{"formula": "SbPSe", "sg": "P4/nmm", "xc": "LDA", "calculated band gap [eV]": 0.00}
{"formula": "Al2Cd2Se3Te2", "sg": "P-3m1", "case": "+1.5% biaxial strain in the (0001) plane", "xc": "HSE06+D3", "calculated band gap [eV]": 1.86}
{"formula": "AgZnNbO4", "sg": "I-4", "case": "+1.5% biaxial strain in the (001) plane", "xc": "HSE06", "calculated band gap [eV]": 3.71}
{"formula": "TaNa3Se4", "sg": "I-42m", "xc": "HSE06", "calculated band gap [eV]": 3.14}
{"formula": "GeTe2", "sg": "I4/mcm", "xc": "HSE06", "calculated band gap [eV]": 0.00, "experiment": "GeTe2 (amorphous): optical gap = 0.85 eV (film, as-deposited by vacuum evaporation, Tauc plot)"}
{"formula": "Sn7STe6", "sg": "C2/m", "xc": "HSE06", "calculated band gap [eV]": 0.17}
{"formula": "Cd3MgS3Se", "sg": "Pmmm", "case": "+1.5% biaxial strain in the (100) plane, other dimensions held", "xc": "r²SCAN", "calculated band gap [eV]": 0.33}
{"formula": "RuAlTa", "sg": "Pmma", "xc": "r²SCAN+D3(BJ)-ATM", "calculated band gap [eV]": 0.00}
{"formula": "HgAuCsO2", "sg": "Cmme", "xc": "GGA-PBEsol", "calculated band gap [eV]": 1.03}
{"formula": "Ni3Co3Fe", "sg": "P63/m", "xc": "HSE06", "calculated band gap [eV]": 0.00}
{"formula": "LiCaFeO3", "sg": "C2", "xc": "HSE06", "calculated band gap [eV]": 3.52}
{"formula": "Sr2CaCl6", "sg": "C2/m", "xc": "HSE06", "calculated band gap [eV]": 5.97}
{"formula": "Sr2CoO2ClI", "sg": "I4mm", "xc": "HSE06", "remark": "doubtful", "calculated band gap [eV]": 1.78}
{"formula": "Cd3Mg2Se3Te2", "sg": "R3m", "case": "-4.5% biaxial strain in the (10-10) plane", "xc": "GGA-PBEsol", "remark": "doubtful: the gap is so narrow that the bands may be crossed or inverted", "calculated band gap [eV]": 0.10}
{"formula": "C10H12N2", "sg": "Cc", "case": "at 0.5 GPa", "xc": "HSE06+D3(BJ)", "calculated band gap [eV]": 3.85}
{"formula": "ZnAgZr", "sg": "P-62m", "case": "+3.6% shear strain between [0001] and [1-100]", "xc": "HSE06", "calculated band gap [eV]": 0.00}
{"formula": "tungsten (W)", "case": "-1.5% uniaxial strain along [111]", "xc": "GGA-PBEsol", "calculated band gap [eV]": 0.00, "experiment": "unstrained W (Im-3m): band gap = 0 eV (a metal, no gap)"}
{"formula": "SnCdPb2S4", "sg": "P4mm", "case": "+1.5% biaxial strain in the (001) plane, other dimensions held", "xc": "PBE0", "calculated band gap [eV]": 1.16}
{"formula": "ScRhCoSi2", "sg": "F222", "xc": "BEEF-vdW", "calculated band gap [eV]": 0.00}
{"formula": "SmNaCs2Cl6", "sg": "Fm-3m", "case": "at 8 GPa", "xc": "GGA-PBEsol", "calculated band gap [eV]": 0.00, "experiment": "SmNaCs2Cl6 (Fm-3m): optical gap = 4.71 eV (nanostructure, UV-vis absorption)"}
{"formula": "RhCoZrMg", "sg": "P-42m", "xc": "HSE06", "calculated band gap [eV]": 0.00}
{"formula": "sodium octafluorotantalate (Na3TaF8)", "sg": "C2/c", "case": "-1% biaxial strain in the (100) plane", "xc": "B1WC", "calculated band gap [eV]": 6.82}
{"formula": "RbCrS2O8", "sg": "P-3", "case": "on the lattice of KCrS2O8", "xc": "HSE06", "calculated band gap [eV]": 5.13}
{"formula": "GaAl4P5", "sg": "I-4m2", "case": "on the lattice of GaAl4As5", "xc": "vdW-DF-C09", "calculated band gap [eV]": 1.66}
{"formula": "Pt2TiS3Se3", "sg": "P3m1", "case": "-0.8% biaxial strain in the (0001) plane", "xc": "r²SCAN+rVV10", "calculated band gap [eV]": 0.23}
{"formula": "NiCu4Pt2Rh", "sg": "I4/mmm", "case": "-1.5% biaxial strain in the (001) plane, other dimensions held", "xc": "HSE06", "calculated band gap [eV]": 0.00}
{"formula": "RbIF", "sg": "I4/mmm", "xc": "r²SCAN", "calculated band gap [eV]": 1.71}
{"formula": "Rb2GeBr2I2", "sg": "I4/mmm", "case": "-2% biaxial strain in the (001) plane", "xc": "GGA-PBEsol", "calculated band gap [eV]": 0.87}
{"formula": "Ni4Pt", "sg": "I4/mmm", "case": "no spin", "xc": "LDA (VWN)", "calculated band gap [eV]": 0.00}
{"formula": "lanthanum oxybromide (LaOBr)", "sg": "P4/nmm", "case": "on the lattice of YOBr", "xc": "HSE06+D3", "calculated band gap [eV]": 5.02, "experiment": "unstrained LaOBr (P4/nmm): band gap = 5.35 eV (powder, diffuse reflectance)"}
{"formula": "RuSb", "sg": "Pnma", "xc": "HSE06", "calculated band gap [eV]": 0.00, "experiment": "band gap = 0 eV (a metal, no gap)"}
{"formula": "Pb2ZnWO6", "sg": "I4/m", "case": "at 12 GPa", "xc": "DD-RSH-CAM", "calculated band gap [eV]": 3.54}